Calculated properties

Task: estimate the vdW-DF-cx result for orthorhombic K3SbS4.
Answer: formation energy per atom -0.95 eV atom⁻¹

Task: estimate the optB86b-vdW result for Hg3Bi2S2Cl8 (#12).
Answer: average volume per atom 26.8 Å3/atom
In experiments on Hg3Bi2S2Cl8 (C2/m), the volume is 26.40 Å³/atom (293 K, diffraction).

Task: estimate the r²SCAN result for B1 ZrN.
Answer: binding energy per atom relative to free atoms 7.17 eV atom⁻¹
Experimentally, it has a cohesive energy of 7.51 eV per atom (cubic, atomization energy from thermochemical data at 298 K).

Q: What does r2SCANh give for cubic perovskite CaCsCl3?
A: The calculated Eg^dir is 7.09 eV.

Q: What does r2SCAN+D3 give for rock-salt CaO?
A: The formation energy per atom is -3.30 eV atom⁻¹.
Measurements on it find a formation enthalpy of -152 kcal/mol (heat of oxidation per mole of metal).

Q: What does optB88-vdW give for L12 AlNi3?
A: The C33 is 248 GPa, the C44 is 123 GPa and the C66 is 123 GPa.
In the lab, it shows a C44 of 124 GPa (single crystal).

Q: What does DD-r2SCANH with spin-orbit coupling give for LaPO4 (P21/c) (on the r2SCAN structure)?
A: The calculated Eg^dir is 9.32 eV.
Measurements on LaPO4 (P21/c) find a band gap of 8.7 eV.

Task: estimate the revPBE result for Cs2Hg3S4 (Ibam).
Answer: calculated energy band gap 1.82 eV
Experimentally, it has a band gap of 2.81 eV (direct).